{"formula": "InGa3Se4", "sg": "Cm", "xc": "PBE+D3", "hole mass (harmonic mean over directions) [m_e]": 0.180}
{"formula": "HfZn2SiO6", "sg": "P2_1/c, monoclinic", "xc": "DFT-r2SCAN", "remark": "doubtful", "hole mass (harmonic mean over directions) [m_e]": 1.740}
{"formula": "AlLiH4", "sg": "I4_1/a, tetragonal", "xc": "DFT-PBEsol", "remark": "doubtful", "hole mass (harmonic mean over directions) [m_e]": 0.983}
{"formula": "ZrSiC2", "sg": "P6_3mc, hexagonal", "xc": "LAK", "hole mass (harmonic mean over directions) [m_e]": 0.309}
{"formula": "SrHfO3", "sg": "R3m", "xc": "DFT-PBEsol", "remark": "doubtful", "hole mass (harmonic mean over directions) [m_e]": 1.229}
{"formula": "TiSiO4", "sg": "F-43m", "xc": "PW91", "remark": "doubtful", "hole mass (harmonic mean over directions) [m_e]": 1.565}
{"formula": "Al3Y2B3N8", "sg": "Pm, monoclinic", "xc": "DFT-PBEsol", "hole mass (harmonic mean over directions) [m_e]": 1.467}
{"formula": "monoclinic HfO2", "sg": "P21/c", "xc": "LDA (VWN)", "hole mass (harmonic mean over directions) [m_e]": 2.412}
{"formula": "ordered Cd0.4Zn0.6S", "sg": "R3m, rhombohedral", "case": "+3.6% biaxial strain in the (0001) plane", "xc": "DFT-PBEsol", "hole mass (harmonic mean over directions) [m_e]": 0.370, "energy relative to the unstrained cell [meV/atom]": 18.85, "mean in-plane stress, positive in tension [GPa]": 3.945}
{"formula": "ordered Ga0.5In0.5N", "sg": "P3m1, trigonal", "xc": "DFT-PBE", "remark": "doubtful: the gap is so narrow that the bands may be inverted", "hole mass (harmonic mean over directions) [m_e]": 0.095}
{"formula": "PbSnO2", "sg": "Cm, monoclinic", "xc": "rev-vdW-DF2", "hole mass (harmonic mean over directions) [m_e]": 1.543}
{"formula": "TaBiPb2O6", "sg": "Pmm2, orthorhombic", "xc": "r2SCAN+rVV10", "remark": "doubtful", "hole mass (harmonic mean over directions) [m_e]": 1.365}
{"formula": "In2GaAlS6", "sg": "P-6m2", "xc": "DFT-PBEsol", "hole mass (harmonic mean over directions) [m_e]": 0.798}
{"formula": "Ga6NP5", "sg": "C222, orthorhombic", "xc": "DFT-PBE", "hole mass (harmonic mean over directions) [m_e]": 0.196}
{"formula": "MoZrLi2O6", "sg": "R3, rhombohedral", "case": "+3% shear strain between [11-20] and [0001]", "xc": "DFT-PBE", "remark": "doubtful", "hole mass (harmonic mean over directions) [m_e]": 2.269}
{"formula": "Li2TaNbO6", "sg": "R3", "xc": "DFT-PBE", "hole mass (harmonic mean over directions) [m_e]": 1.911}
{"formula": "CdZn3Se2Te2", "sg": "Pm", "case": "-1.2% biaxial strain in the (001) plane", "xc": "DFT-PBEsol", "remark": "doubtful", "hole mass (harmonic mean over directions) [m_e]": 0.465}
{"formula": "ordered W0.75Mo0.25Se1.5Te0.5", "sg": "Pmm2, orthorhombic", "case": "-2% uniaxial strain along [001]", "xc": "DFT (LDA)", "hole mass (harmonic mean over directions) [m_e]": 0.650}
{"formula": "MgAl2SnO6", "sg": "R32", "xc": "DFT-PBEsol", "hole mass (harmonic mean over directions) [m_e]": 0.651}
{"formula": "3R-MoS2", "sg": "R3m", "xc": "DFT (LDA)", "hole mass (harmonic mean over directions) [m_e]": 0.676, "experiment": "MoS2 (2H, P63/mmc): hole mass = 0.8 m_e (in the basal plane, 20 K, ARPES)"}
{"formula": "LuYSi2O7", "sg": "C2, monoclinic", "case": "-1.6% uniaxial strain along [001]", "xc": "DFT-PBE", "remark": "doubtful", "hole mass (harmonic mean over directions) [m_e]": 2.362}
{"formula": "CdSSe4", "sg": "Pmn2_1, orthorhombic", "xc": "DFT-PBEsol", "hole mass (harmonic mean over directions) [m_e]": 0.544}
{"formula": "Ge2Bi2Te5", "sg": "R3m, rhombohedral", "case": "+0.75% biaxial strain in the (0001) plane", "xc": "rev-vdW-DF2", "remark": "doubtful: the gap is so narrow that the bands may be inverted", "hole mass (harmonic mean over directions) [m_e]": 0.371}
{"formula": "MgKHBr2", "sg": "Pmmm, orthorhombic", "xc": "DFT-PBE", "hole mass (harmonic mean over directions) [m_e]": 1.533}